crystal, symmetry, case, method, remark, result, experimental value
orthorhombic Cu2InGaTe4, Amm2, -, HSE06, -, computed E_g 0.54 eV, "Cu2InGaTe4 (alloy, I-42d): band gap 1.27 eV (film, optical absorption)"
monoclinic Hf2SnTe6, C2/m, -, rVV10, without LO-TO splitting, highest phonon wavenumber at q = 0 (without LO–TO splitting) 159 cm-1, -
Sr3CoN3, Cmcm, -, r2SCAN, -, volume 17.8 Å³ per atom, -
tetragonal Zr2Fe2GeSb, I-42d, -, PBEsol, -, volume 17.9 Å³ per atom, -
monoclinic La4Ru4AlGa, C2, +1.2% biaxial strain parallel to (100), HSE06, -, density of states within about 0.2 eV of the Fermi energy 0.290 states/eV per atom; strain-induced change in total energy 1.915 meV per atom; mean biaxial stress (tension positive) 1.215 GPa, -
rhombohedral SnMg3O4, R-3m, -, r2SCAN, -, crystal density 4.935 g/cc; mean NN distance 2.163 Å; unit-cell parameter a 3.058 Å; unit-cell parameter c 31.86 Å; average of the 6 shortest interatomic distances from the Sn site 2.502 Å, -
Cd3In, Pm-3m, +0.8% biaxial strain in the (001) plane, SevenNet-l3i5 (machine-learned potential), without LO-TO splitting, highest phonon wavenumber at q = 0 (without LO–TO splitting) 78 cm-1, -
ZnTe, P6422, -3% biaxial strain in the (10-10) plane, HSE06, -, volume 25.1 Å³ per atom, unstrained ZnTe (F-43m): volume 28.22 Å³/atom (diffraction)